| Crystal | Space group | System | Theory | Remark | Top optical phonon [cm-1] | lab value |
|---|---|---|---|---|---|---|
| ZnCu2Br4 | P-42m | pressurized to 4.5 GPa | HISS | without LO-TO splitting | 236 | - |
| CoK2F2Br2 | C2/m | (001) biaxial strain, ε = -1% | PBEsol | doubtful: the cell isn't fully relaxed; without LO-TO splitting | 465 | - |
| BeCs4As2 | R-3m | - | r2SCAN | without LO-TO splitting | 778 | - |
| barium orthosilicate (Ba2SiO4) | Fddd | - | r2SCAN | without LO-TO splitting | 875 | Ba2SiO4 (Pnma): highest zone-centre phonon = 910 cm⁻¹ (powder, Raman) |
| CsCl-type LaIn | Pm-3m | - | PET-OMAD-S (machine-learned potential) | without LO-TO splitting | 101 | - |
| Cu5Sc | P6/mmm | - | SevenNet-0 (machine-learned potential) | without LO-TO splitting | 311 | - |
| ZnCa2C3N6 | C2/m | pressurized to 16 GPa | N12 | without LO-TO splitting | 2265 | - |
| PbAg2Se2O8 | R-3m | - | r2SCAN | without LO-TO splitting | 855 | - |
| PtMn | Pm-3m | on the lattice of NiMn | r2SCAN | without LO-TO splitting | 302 | - |
| PdIn | Pm-3m | +1.5% uniaxial strain along [111] | LDA+SOC | without LO-TO splitting | 154 | - |
| 1T-titanium disulfide | P-3m1 | +1.2% shear deformation between [1-100] and [11-20] | LDA | without LO-TO splitting | 385 | - |
| AlIn3As2Sb2 | Cmm2 | +0.5% [010] uniaxial strain | BEEF-vdW | doubtful: differences from other cells or methods may come from unequal k-meshes, smearings or other settings; without LO-TO splitting | 290 | - |
| ZnTe | F-43m | +3% shear strain between [110] and [001] | PBEsol | without LO-TO splitting | 184 | unstrained ZnTe (zinc blende, F-43m): highest zone-centre phonon = 177 cm⁻¹ (single crystal, 300 K, off-resonance Raman) |
| PtHfSSe3 | P3m1 | (0001) biaxial strain, ε = +1.5% | rVV10 | without LO-TO splitting | 274 | - |
| In5AlAs2Sb4 | P3m1 | -2% biaxial strain in the (0001) plane | PBEsol | without LO-TO splitting | 336 | - |
| Al2SrBa2O6 | C2/m | - | PBEsol | without LO-TO splitting | 900 | - |
| IBr3 | P-1 | - | rVV10 | without LO-TO splitting | 202 | - |
| RuTi3 | Cmcm | - | PBEsol | without LO-TO splitting | 308 | - |
| CuZr2As4 | P-4m2 | (001) biaxial strain, ε = -0.75% | r2SCAN | without LO-TO splitting | 230 | - |
| MoW4Ta2 | R-3m | - | PBEsol | without LO-TO splitting | 237 | - |
| WTa2 | I4/mmm | - | PBEsol | without LO-TO splitting | 176 | - |
| SrPtO3 | Imma | +2% biaxial strain in the (100) plane, other dimensions held | MACE-MPA-0 (machine-learned potential) | without LO-TO splitting | 474 | - |
| RhLa2 | R-3m | - | r2SCAN | without LO-TO splitting | 129 | - |
| In3N2As | P3m1 | - | PBEsol | without LO-TO splitting | 523 | - |
| chalcopyrite CuBSe2 | I-42d | uniaxial ε_[110] = +3%, ε_⊥ = 0 | r2SCAN | without LO-TO splitting | 571 | - |
| PdCs2F6 | P-3m1 | pressurized to 5 GPa | r2SCAN | without LO-TO splitting | 597 | - |
| Si2CN4 | Aea2 | +0.5% biaxial strain in the (001) plane | r2SCAN | without LO-TO splitting | 2319 | - |
| ZrSc2Ba3O9 | P-3m1 | - | r2SCAN | without LO-TO splitting | 708 | - |
| Au3Li | P4/mmm | - | HISS | without LO-TO splitting | 372 | - |
| HfSc2Te4 | Cmmm | (001) biaxial strain, ε = +1% | SevenNet-0 (machine-learned potential) | without LO-TO splitting | 189 | - |
| Cu2Cs2Cl2IBr | Amm2 | - | HSE06 | without LO-TO splitting | 229 | - |
| GeSi9C2 | Pmm2 | - | HSE06 | without LO-TO splitting | 656 | - |